Calculated properties

formula & symmetry & system & theory & remark & result & experiment \\
\hline
B2 Co3 Er1 & #191 & - & PBEsol & - & atomic volume 10.4 Å³ per atom & volume = 10.94 Å³/atom (diffraction) \\
Ge4SSeTe2 & Pm & +2.25% [100]/[010] shear strain & rev-vdW-DF2 & doubtful: the gap is so narrow that the bands may be inverted & harmonic mean of the directional hole effective masses 0.196 m_0 & - \\
ordered ZrSe$_{1.5}$Te$_{0.5}$ & Cm & -1% isotropic strain within the (100) plane & PBE+D3(BJ) & - & atomic volume 25.1 Å³ per atom & - \\
HfGe$_2$Si$_3$N$_8$ & Pm & +0.8% isotropic strain within the (100) plane & r²SCAN & doubtful & harmonic mean of the directional hole effective masses 1.493 m_0 & - \\
ordered W$_{0.5}$Mo$_{0.5}$N & P-3m1 & +4.5% [0001]/[1-100] shear strain & rSCAN & - & near-Fermi-level density of states (DOS, window half-width ≈ 0.2 eV) 0.442 states/eV per atom; Fermi velocity averaged over the Fermi surface 7.259 10⁵ m/s & - \\
Mo & Im-3m & at 20 GPa & PBEsol & - & atomic volume 14.4 Å³ per atom & Mo (Im-3m) at ambient pressure: volume = 15.57 Å³/atom (diffraction) \\
Hf2Zr2AuCu & C2/m & -1.5% biaxial strain in the (010) plane & PBEsol & - & a-axis length 11.51 Å; unit-cell parameter b 3.258 Å; unit-cell parameter c 6.325 Å; ρ$_{calc}$ 11.64 g/cm^3; mean NN distance 2.852 Å; shortest Zr–X distance (X in the first shell) 2.835 Å & - \\
Si$_5$C$_3$Ge$_2$ & R3m & +0.5% isotropic strain within the (0001) plane & PBEsol & - & a-axis length 3.258 Å; unit-cell parameter c 44.33 Å; ρ$_{calc}$ 3.933 g/cm^3; mean NN distance 1.991 Å; shortest Ge–X distance (X in the first shell) 2.298 Å; longest center-to-vertex distance in the Ge coordination polyhedron 2.400 Å & - \\